Calculated properties

Ga5As3Sb2 in No. 160
functional: HISS
theoretical band gap: 0.5 eV
measured: GaAs0.6Sb0.4 (alloy, F-43m): band gap 0.95 eV (298 K, E0 transition; flash-evaporated films and bulk samples, optical measurement)

AlB2P3 in No. 156
functional: hybrid DFT (HSE06)
theoretical band gap: 0.8 eV

NbTaAl2 in No. 65
functional: hybrid DFT (HSE06)
theoretical band gap: 0.0 eV

NiPtCuAl in No. 47
functional: LDA (VWN)
theoretical band gap: 0.0 eV

alpha-arsenic telluride in No. 12, uniaxial strain ε = -1.5% along [001]
functional: rVV10
theoretical band gap: 0.3 eV
measured: unstrained As2Te3 (monoclinic, C2/m): band gap 1.0 eV (0 K)

MgCdZnMoO6 in No. 146
functional: EV93
theoretical band gap: 2.1 eV

PdNiP in P-62m
functional: DFT-PBEsol
theoretical band gap: 0.0 eV

LaPtSn3 in I4mm
functional: DFT-PBEsol
theoretical band gap: 0.0 eV

Ba3Sc2Cu2O5S2 in No. 139, uniaxial strain ε = -1.5% along [001]
functional: DFT (r2SCAN)
theoretical band gap: 2.0 eV
measured: unstrained Ba3Sc2Cu2O5S2 (I4/mmm): band gap 3.27 eV (powder, diffuse reflectance)

TaNbN2 in P-6
functional: hybrid DFT (HSE06)
theoretical band gap: 0.0 eV

ZnInAsTe in No. 160
functional: hybrid DFT (HSE06)
theoretical band gap: 0.9 eV

MgZnHg2S4 in No. 121, fixed MgCdHg2S4 cell
functional: hybrid DFT (HSE06)
theoretical band gap: 1.7 eV